HSE06+D3 gives a nanosheet of vanadium(III) chloride (VCl3) [P-31m] (2 layers thick) a valence band maximum below the vacuum level of 7.82 eV.

HSE06 gives the Mg5Ag4Cu(101) surface [P4/mmm] (12.6 Å thick) an electron work function of 3.69 eV.

HSE06 predicts that clinopyroxene CaZnGe2O6 has a theoretical VBM–CBM gap of 4.54 eV.

r2SCAN+D3(BJ)-ATM predicts that neutral Si on the Ge site (site 1 of 2) in ZrGe2Si3N8 [Cc] (28-atom cell, chemical potentials of the pure elements) has a formation energy E_f of -2.26 eV.

TASK predicts that substitutional Hf on the Mg site in beta-NaFeO2-type magnesium silicon nitride (substitution level 1/8) has a theoretical largest energy gap near the Fermi level of 3.808 eV and a theoretical occupied-unoccupied gap of 1.007 eV. Measurements on undoped MgSiN2 (Pna21) find a band gap of 5.6 eV (X-ray emission and absorption).

HSE06 gives Sr2CuGaO3S [P4/nmm] a theoretical VBM–CBM gap of 2.06 eV. Experiment gives it a band gap of 2.43 eV (powder, diffuse reflectance).

PET-MAD-S 1.6 (machine-learned potential) predicts that substitutional W on the Ca site in CaYPd4In2 [P-6m2] (substitution level 1/4) has an energy of substitution of 3.90 eV.

HSE06 predicts that substitutional Se on the S site (site 2 of 3) in Y6SiS5 [C2/m] (with 20% selenium) has a density of states within about 0.4 eV of the Fermi energy of 0.321 states/eV per atom.

GFN1-xTB (tight binding) gives substitutional Al on the Si site (site 3 of 6) in ordered Ge0.25Si0.75 [P3m1] (substitution level 1/24) a theoretical occupied-unoccupied gap of 0.000 eV.

PBEsol predicts that substitutional Ge on the O site (next to 2 Cu and 1 Mo) in copper molybdate-III (substitution level 1/16) (remark: not the ground state) has a lattice parameter a of 4.791 Å, a cell length b of 5.213 Å, a c of 5.673 Å, an avg. dopant–NN distance (3 neighbors) of 1.911 Å and a change in average atomic volume of 5.736 %.

HSE06 gives substitutional As on the S site in Ba3SSe2 [C2/c] (substitution level 1/6) a lattice parameter a of 8.025 Å, a cell length b of 13.99 Å, a c of 8.079 Å, an avg. dopant–NN distance (6 neighbors) of 3.334 Å and a change in average atomic volume of 0.908 %.

r2SCAN gives a nanosheet of ZrVTe4 a density of states within about 0.4 eV of the Fermi energy of 0.458 states/eV per atom, a spin polarisation in the vicinity of the Fermi level of 58.71 % and a highest spin magnetic moment among all atomic sites of 1.827 μB.

PBEsol gives the Nb2Ni(101) surface [I4/mcm] (11.4 Å thick) a density of states within about 0.2 eV of the Fermi energy of 1.151 states/eV per atom.

r2SCAN+D3(BJ) predicts that ordered TiI2.5Br0.5 [Amm2] has a formation enthalpy of -1.27 eV per atom.

r2SCAN+D3(BJ) predicts that SrIrSi [P2_13] has a formation enthalpy of -0.78 eV per atom.

r2SCAN gives neutral Al on the I site (next to 1 I and 4 La) in La3Al2I2 [P-1] (28-atom simulation cell) an average outward relaxation of the first-neighbor shell around the defect of 0.082 Å and a max. displacement of host atoms of 0.394 Å.